At the DFT (LDA) level, CaZn2P2 [P-3m1, #164] ((0001)-plane biaxial strain: -1%) shows a mh* (harmonic average over directions) of 0.206 mₑ, an E(ε) − E(0) of 2.206 meV atom⁻¹ and an average of the two in-plane principal stresses (tension taken as positive) of -2.046 GPa.

At the GFN1-xTB (tight binding) level, Mo3TaS6Se2 [P3m1, #156] ((0001)-plane biaxial strain: -3%) (remark: doubtful: it relaxed to a cell whose proportions differ from the given one's by over 8%) shows a V/N of 17.1 Å³ per atom.

At the GFN1-xTB (tight binding) level, Ge3C [P21/m, #11] (remark: without LO-TO splitting) shows a highest-frequency Γ mode without LO–TO splitting of 566 cm-1.

At the DFT-PBEsol level, Cd2Zn2S3Se [P3m1] (+1.5% biaxial strain in the (0001) plane) shows a computed electronic band gap of 1.11 eV.

According to DFT-PBEsol, ordered In0.8Al0.2P0.2As0.8 [Cm, #8] (remark: doubtful: the gap is so narrow that the bands may be crossed or inverted) has a computed lowest direct band-gap energy E_dir of 0.136 eV.

In the lab, unstrained PbSe (Fm-3m) shows a zone-centre TO phonon of 5.4 meV (far-infrared reflection). At the DFT (LDA) level, rock-salt lead selenide [Fm-3m, #225] (uniaxial strain ε = +0.8% along [110]) (remark: without LO-TO splitting) shows a highest-frequency Γ mode without LO–TO splitting of 38 cm-1.

According to PW91, InGaAlP3 [C222, #21] has a conduction-band effective mass of 0.20 mₑ.

According to vdW-DF-C09, ordered Zr0.5Ti0.5Ge [Cmmm, #65] has a density of states N(E) averaged over approximately EF ± 0.2 eV of 0.454 states/eV per atom and a mean Fermi velocity ⟨vF⟩ of 3.457 10⁵ m/s.

According to DFT-PBE, Mn2Cu3Ga [P63/mmc] has a ΔEf of 0.00 eV per atom.

At the PET-MAD-S 1.6 (machine-learned potential) level, In6SbAs2P3 [P31m, #157] ((0001)-plane biaxial strain: +2%) shows a V/N of 28.8 Å³ per atom.

At the DFT-PBEsol level, LiGaMo2O8 [P-1] (-3.6% biaxial strain in the (010) plane, other dimensions held) shows an E(ε) − E(0) of 14.12 meV atom⁻¹ and an average of the two in-plane principal stresses (tension taken as positive) of -5.320 GPa.

At the DFT (LDA) level, a sheet of TiSiTe shows a density of states N(E) averaged over approximately EF ± 0.2 eV of 0.403 states/eV per atom.

When FeSi (P213) is measured, the formation enthalpy is -80.3 kJ/mol (298 K). At the DFT (LDA) level, iron monosilicide [P63/mmc, #194] (NiAs-type before relaxation) shows a ΔEf of -0.53 eV per atom.

As measured, unstrained Li3Sb (β, Fm-3m) has a band gap of 1.25 eV. At the PBE0 level, β-lithium antimonide (constrained to the Li3Bi lattice) shows a computed electronic band gap of 1.64 eV.

At the GLLB-SC level, a sheet of SnSSe (uniaxial Δa/a0 = +2.4% at fixed transverse dimensions, with a the shortest lattice vector) shows a conduction-band effective mass of 0.37 mₑ.

According to DFT-PBEsol, Lu2AgTl [Fm-3m, #225] (under 4.5 GPa) has a cell length a of 7.053 Å, a D_calc of 12.54 g/cm3, an average nearest-neighbor distance ⟨dNN⟩ of 3.054 Å, a shortest Tl–neighbor distance in the first coordination shell of 3.054 Å, a longest Tl bond length in the first coordination shell of 3.054 Å and a relative volume change of -4.978 %.

At the PET-OMAD-S (machine-learned potential) level, wurtzite GaP [P63mc] (+2.4% uniaxial strain along [11-20]) shows an E(ε) − E(0) of 4.002 meV atom⁻¹ and a uniaxial tensile stress (negative in compression) of 2.656 GPa.

At the DFT (LDA) level, γ-indium monoselenide [R3m, #160] (uniaxial strain ε = -3% along [0001]) shows a V/N of 27.1 Å³ per atom.

At the DFT-PBE level, VRuNiSi [I-4m2, #119] (under 16 GPa) shows a V/N of 11.8 Å³ per atom.

At the DFT (LDA) level, SrCaVO4 [I4mm, #107] (remark: doubtful: it includes the strain energy of another functional's geometry) shows a ΔEf of -3.30 eV per atom.

According to MACE-MPA-0 (machine-learned potential), Zr2CO [P4/mmm, #123] has an elastic stiffness constant C44 of 93.11 GPa, a Poisson's ratio (Hill) of 0.301, a speed of sound (longitudinal, polycrystalline) of 7.645 km s⁻¹, a polycrystalline transverse sound velocity of 4.075 km s⁻¹ and an elastic Debye temperature θD of 582.9 K.

According to rSCAN, a sheet of molybdenum(VI) oxide (strained +1.5% along both in-plane axes) has an electron affinity (EA) of 6.85 eV.

At the DFT-PBE level, 3R-silver aluminate shows a ΔEf of -1.95 eV per atom.

According to DFT-PBEsol, Sr2Ca2As2O [Cmm2, #35] ((100)-plane biaxial strain: +2%) has a mh* (harmonic average over directions) of 0.318 mₑ, an E(ε) − E(0) of 6.444 meV atom⁻¹ and an average of the two in-plane principal stresses (tension taken as positive) of 2.096 GPa.

When unstrained CrSi2 (P6222) is measured, the smallest direct gap is 0.67 eV (optical absorption). According to DFT-PBEsol, hexagonal chromium disilicide (uniaxial strain ε = +1% along [0001]) has a computed lowest direct band-gap energy E_dir of 0.551 eV.

According to PET-OMat-S (machine-learned potential), MgCu4Sn [F-43m] (+1% uniaxial strain along [110]) has an E(ε) − E(0) of 0.633 meV atom⁻¹ and a uniaxial tensile stress (negative in compression) of 1.373 GPa.

In experiments on AlAs (F-43m), the volume is 22.67 Å³/atom (diffraction). At the DFT-r2SCAN level, rock-salt aluminum arsenide shows a V/N of 18.2 Å³ per atom.

According to rev-vdW-DF2, a sheet of NbWTe4 has a computed electronic band gap of 0.00 eV.

At the DFT-PBEsol level, tin carbide [P63mc, #186] shows a conduction-band effective mass of 0.09 mₑ.

According to PBE+D3(BJ), GaBNP [P-6m2, #187] ((0001)-plane biaxial strain: -1%) has a mh* (harmonic average over directions) of 0.224 mₑ, an E(ε) − E(0) of 5.555 meV atom⁻¹ and an average of the two in-plane principal stresses (tension taken as positive) of -5.796 GPa.

According to PET-OMat-S (machine-learned potential), K4SrSe2I2 [P4/mmm, #123] (remark: without LO-TO splitting) has a highest-frequency Γ mode without LO–TO splitting of 200 cm-1.

According to DFT-r2SCAN, AlMoCo6 [P-6m2, #187] (remark: doubtful) has a density of states N(E) averaged over approximately EF ± 0.2 eV of 0.755 states/eV per atom, a spin polarization P close to the Fermi level of -38.88 % and a maximum site-projected spin moment of 1.330 μ_B.